SrNiGe in Pnma / DFT-r2SCAN / V/N 22.5 Å³/atom; vs expt.: volume 22.71 Å³/atom (293 K, diffraction)
Ir2TiSn in Fm-3m / DFT-r2SCAN / V/N 16.1 Å³/atom
Cd4P2Cl3 in Pa-3 / r2SCAN+rVV10 / V/N 24.8 Å³/atom
YRhAs in Pnma, no spin / DFT-r2SCAN / V/N 18.6 Å³/atom
Sn2SiO4 in C2/c / r2SCAN+rVV10 / V/N 16.1 Å³/atom
Ca2Ir3Si in R-3m / DFT-r2SCAN / V/N 17.2 Å³/atom
ordered Mg0.5Zn0.5O in I41/amd / DFT-r2SCAN / V/N 9.5 Å³/atom
beta-KSiH3 in Pnma / DFT-r2SCAN / V/N 15.8 Å³/atom; vs expt.: volume 16.26 Å³/atom (diffraction)
SrLaAsSe in P4/mmm / r2SCAN+rVV10 / V/N 29.8 Å³/atom
RaAuBi in P-6m2 / r2SCAN+rVV10 / V/N 34.3 Å³/atom
BiICl2 in C2/m / vdW-DF3-opt2 / V/N 34.8 Å³/atom
LaNiSb2 in P4/nmm / r2SCAN+rVV10 / V/N 24.3 Å³/atom
γ-Li2BeSiO4 / DFT-r2SCAN / V/N 9.0 Å³/atom; vs expt.: Li2BeSiO4 (Pc): volume 8.88 Å³/atom (diffraction)
CsKGeO3 in C2/m / DFT-r2SCAN / V/N 19.6 Å³/atom
ζ′-Au5Sn / DFT-PBE / V/N 18.9 Å³/atom; vs expt.: volume 17.88 Å³/atom (diffraction)
NbMoO5Br in P21 / r2SCAN+rVV10 / V/N 16.7 Å³/atom
EuMgF4 in Cmc21 / DFT-r2SCAN / V/N 13.3 Å³/atom
ZnSnF4 in C2/c / DFT-r2SCAN / V/N 14.1 Å³/atom
ThBrF3 in Pnma / r2SCAN+rVV10 / V/N 16.6 Å³/atom
Sb2S3 in P-3m1 / DFT-PBE / V/N 27.7 Å³/atom; vs expt.: Sb2S3 (Pnma): volume 24.37 Å³/atom (diffraction)
Dy2CBr2 in R-3m / optB86b-vdW / V/N 23.4 Å³/atom
cubic double perovskite Ba2BiSbO6 / DFT-r2SCAN / V/N 15.8 Å³/atom; vs expt.: volume 15.79 Å³/atom (diffraction)
ordered HfNI0.5Cl0.5 in P-3m1 / r2SCAN+D4 / V/N 19.0 Å³/atom
Fe3CdAlB3 in Cmcm / DFT-r2SCAN / V/N 10.1 Å³/atom
MgH2F4 in Pnnm / r2SCAN+rVV10 / V/N 10.3 Å³/atom
YPt6B2 in R-3m / DFT-r2SCAN / V/N 15.3 Å³/atom
CeZr2O6 in Pmmn / r2SCAN+rVV10 / V/N 11.8 Å³/atom
NaTh4Ni4 in Pmmn / r2SCAN+rVV10 / V/N 22.9 Å³/atom
Y2Pd2In in P4/mbm / DFT-r2SCAN / V/N 22.0 Å³/atom
Tl2Cu2SiO4 in C2/c / r2SCAN+rVV10 / V/N 17.0 Å³/atom
ScNbO4 in P-1 / DFT-r2SCAN / V/N 14.8 Å³/atom
Gd2CH2 in P-3m1 / DFT-r2SCAN / V/N 14.6 Å³/atom